Computed values

rhombohedral ordered In0.5Ga0.5P0.5Sb0.5 (#160), (11-20) face, slab thickness = 8.6 Å
functional: GGA-PBE
surface energy γ: 0.23 J/m2

trigonal AgCoNiAl3 (#156), (11-20) face, slab thickness = 6.3 Å
functional: r²SCAN
E_vac − EF: 4.78 eV

trigonal Cd2HgSeTe2 (#156)
functional: r²SCAN
computed minimum vertical band gap: 0.322 eV

rhombohedral YAlO3 (#148)
functional: r²SCAN
computed Eg: 5.41 eV

NaTl-type LiZn (#227)
functional: DFT-LDA
DOS within ~0.2 eV of EF: 0.306 states/eV per atom
mean magnitude of the group velocity on the Fermi surface: 10.05 10⁵ m/s

trigonal ScCuS2 (#156), (11-20) face, slab thickness = 7.5 Å
functional: PW91
remark: doubtful: it includes the strain energy of another functional's geometry
surface energy γ: 0.62 J/m2

tetragonal CaMoO4 (#141)
functional: r²SCAN
CBM effective mass: 1.21 m₀

hexagonal Cu3Sn (#194), (0001) face, slab thickness = 6.4 Å
functional: DFT-LDA
remark: doubtful: it includes the strain energy of another functional's geometry
surface energy γ: 1.34 J/m2

trigonal Co2NiSi6 (#164), (11-20) face, slab thickness = 7.5 Å
functional: DFT-LDA
remark: doubtful: it includes the strain energy of another functional's geometry
surface energy γ: 2.07 J/m2

triclinic Ge3Si4 (#1), neutral silicon on the germanium site (Si_Ge) (site 1 of 6), 28 atoms per supercell
functional: r²SCAN
average outward displacement of the defect's nearest neighbors: -0.036 angstrom
largest atomic shift in the host crystal: 0.039 angstrom

HfAu2 (I4/mmm), V substituting for Hf, 1 in 9
functional: GGA-PBEsol
lattice parameter a: 3.502 angstrom
c lattice constant: 8.629 angstrom
mean distance between the dopant and its 10 nearest neighbours: 2.857 angstrom
relative change in volume per atom: -1.225 %

brucite MgH2O2 (P-3m1), sheet, 3 layers
functional: rev-vdW-DF2
CBM effective mass: 0.84 m₀

cubic Ca6AsNSb2 (#225)
functional: r²SCAN
CBM effective mass: 0.27 m₀

alpha-CsCl (#221)
functional: GGA-PBE
bulk modulus B: 14 GPa
expt.: bulk modulus 18.2 GPa (295 K, average of room-temperature measurements in Landolt-Börnstein)

rhombohedral CoNi (#166), (10-10) face, slab thickness = 3.5 Å
functional: GGA-PBEsol
DOS within ~0.2 eV of EF: 1.388 states/eV per atom
near-EF spin polarization: -76.74 %
highest spin moment of any atom: 1.873 μ_B

alpha-Co (#194), (10-10) face, slab thickness = 6.4 Å
functional: EAM (force field)
surface energy γ: 2.44 J/m2
expt.: Co (β (HCP), P63/mmc): mean surface energy 2.1 J/m²

TiO2 (Pnma), (001) surface, 18.0 Å film
functional: r²SCAN
VBM depth below vacuum: 6.90 eV
expt.: TiO2 (P42/mnm): ionisation energy 7.36 eV (single crystal, (001) face, photoelectron spectroscopy)

rock-salt CaO (Fm-3m)
functional: HSE06@PBE
computed Eg: 5.63 eV
expt.: band gap 6.9 eV (direct, from optical data)

WReSe4 (Cm), sheet, 1 layer
functional: PET-MAD-S 1.6 (machine-learned potential)
remark: doubtful: it includes the strain energy of another functional's geometry
heat of formation: -0.39 eV/atom

GeCrTe3 (R-3), sheet, 1 layer
functional: DFT-LDA
energy of cleavage: 0.21 J/m2

monoclinic ordered W0.5Mo0.5S1.25Se0.75 (#8)
functional: r²SCAN+D3(BJ)
average interlayer distance d: 6.325 angstrom

trigonal ordered GaP0.25As0.75 (#156), substitutional tin impurity at the gallium site (Sn_Ga) (site 3 of 4), 1 out of 16
functional: GGA-PBE
computed largest eigenvalue gap in the neighborhood of the Fermi level: 0.281 eV
computed energy of the lowest unoccupied state relative to the highest occupied state: 0.000 eV
expt.: GaP0.25As0.75 (alloy, F-43m): band gap 1.72 eV (film, photoluminescence)

cadmoselite (CdSe), (11-20) face, slab thickness = 10.8 Å
functional: HSE06@PBE
computed Eg: 2.19 eV
expt.: bulk CdSe (P63mc): band gap 1.8 eV (0 K)

rhombohedral LaBiScAlO6 (#146)
functional: DFT-LDA
CBM effective mass: 0.48 m₀